DFT results

With DFT-PBEsol, we obtain for hexagonal B6 Hf2 Y1 [P6/mmm] (remark: without LO-TO splitting) a top zone-centre optical mode of 813 cm-1.
With DFT-PBEsol, we obtain for monoclinic Cl2 F4 Hf1 Rb2 [C2/m] (remark: doubtful: two programs disagree under PBEsol) an electron band mass of 3.01 m_0.
Calculations on orthorhombic Au2 Co1 Cu1 Sn2 [Immm] (+1.5% strain along [100], no Poisson relaxation) with DFT-PBEsol (remark: not the ground state) yield a density of electronic states g(E) within roughly 0.2 eV on either side of the Fermi level of 0.659 states/eV per atom, a spin polarization near EF of -36.31 %, a max. atomic spin moment ms of 0.964 μ_B, a strain energy Es of 1.864 meV/atom and a stress along the uniaxial loading direction (positive for tension) of 2.179 GPa.
With rVV10, we obtain for tetragonal Ag1 Bi1 O1 Se1 [P4/nmm] a lowest optical-branch frequency at the BZ center (negative for an imaginary mode) of 28.21 cm-1.
With SevenNet-0 (machine-learned potential), we obtain for wurtzite BeO [P63mc] (+3.6% uniaxial strain along [1-100]) a mean atomic volume of 7.2 Å3/atom. As measured, unstrained BeO (P63mc) has a volume of 6.90 Å³/atom (diffraction).
With DFT-PBEsol, we obtain for T-yttrium niobate (+1.5% strain along [001], no Poisson relaxation) a strain energy Es of 1.753 meV/atom and a stress along the uniaxial loading direction (positive for tension) of 3.027 GPa.
With GFN1-xTB (tight binding), we obtain for orthorhombic Al3 As1 B1 P3 [Pmm2] a bulk modulus B of 84 GPa.
Calculations on rhombohedral Au1 F6 Sc1 [R-3] with SevenNet-l3i5 (machine-learned potential) (remark: without LO-TO splitting) yield a top zone-centre optical mode of 521 cm-1.
Calculations on SnCN2 [P63/mmc] with MACE-MPA-0 (machine-learned potential) yield a mean atomic volume of 16.7 Å3/atom.
With DFT-r2SCAN, we obtain for rhombohedral Mo1 Pd3 [R-3m] a density of electronic states g(E) within roughly 0.2 eV on either side of the Fermi level of 0.963 states/eV per atom and an average band velocity magnitude at EF of 4.132 10⁵ m/s.
With DFT (LDA), we obtain for tetragonal Ga1 Sc1 Y1 [P4/nmm] a formation energy of -0.51 eV per atom.
Calculations on tetragonal ruthenium tetroxide [I-42m] (at a pressure of 6 GPa) with HSE06+D3 yield a calculated energy gap of 3.30 eV.
Calculations on cubic Ga1 N1 Y3 [Pm-3m] with SevenNet-0 (machine-learned potential) yield a formation energy of -1.05 eV per atom.
Calculations on rhombohedral Au2 Sr1 Zn1 [R-3m] with DFT-HSE06 yield a calculated energy gap of 0.00 eV.
With PET-OMat-S (machine-learned potential), we obtain for zinc-blende cadmium selenide ((110) plane strained biaxially by -1%) a strain energy Es of 1.353 meV/atom and a mean in-plane stress σ∥ (positive = tensile) of -0.721 GPa.
Calculations on tetragonal As2 Cu2 Ge1 Si1 Zr2 [P-4m2] with PET-MAD-S 1.6 (machine-learned potential) (remark: without LO-TO splitting) yield a top zone-centre optical mode of 281 cm-1.
Calculations on monoclinic Pb2 Se3 Zn1 [Cc] (in the Cd2ZnSe3 lattice) with DFT-HSE06 yield a calculated direct gap Eg,dir of 1.451 eV.
Calculations on rhombohedral Pb3 S4 Sr1 [R-3m] (ε_[1-100] = -0.5%, uniaxial) with r2SCAN+rVV10 yield a strain energy Es of 0.135 meV/atom and a stress along the uniaxial loading direction (positive for tension) of -0.323 GPa.
With optB88-vdW, we obtain for trigonal In6 P5 Sb1 [P3m1] a mean atomic volume of 28.3 Å3/atom.
Calculations on tetragonal Cd1 Mg2 O4 Zn1 [I-42m] with MACE-MPA-0+D3(BJ) (machine-learned potential) yield a C44 of 56.93 GPa, a Poisson's ratio (Voigt–Reuss–Hill average) of 0.361, a polycrystalline longitudinal elastic wave velocity vl of 5.813 km/s, a vt (polycrystal) of 2.713 km/s and a ΘD (elastic) of 387.4 K.
Calculations on orthorhombic Pd2 Ti1 Zr3 [Amm2] with EAM (force field) (remark: doubtful: it relaxed to a cell whose proportions differ from the given one's by over 8%) yield a bulk modulus B of 129 GPa.
With DFT-r2SCAN, we obtain for monoclinic Al3 V2 [C2/m] a density of electronic states g(E) within roughly 0.2 eV on either side of the Fermi level of 0.341 states/eV per atom.
With r2SCAN+D3(BJ), we obtain for tetragonal Ge1 Sb2 Si1 Ti2 [P-4m2] a formation energy of -0.51 eV per atom.
Calculations on rhombohedral Al4 Ca1 Cu1 Ge2 [R-3m] with DFT-PBEsol yield a C33 of 118.6 GPa, a C44 of 45.76 GPa, a Poisson's ratio (Voigt–Reuss–Hill average) of 0.231, a polycrystalline longitudinal elastic wave velocity vl of 5.896 km/s, a vt (polycrystal) of 3.486 km/s and a ΘD (elastic) of 430.8 K.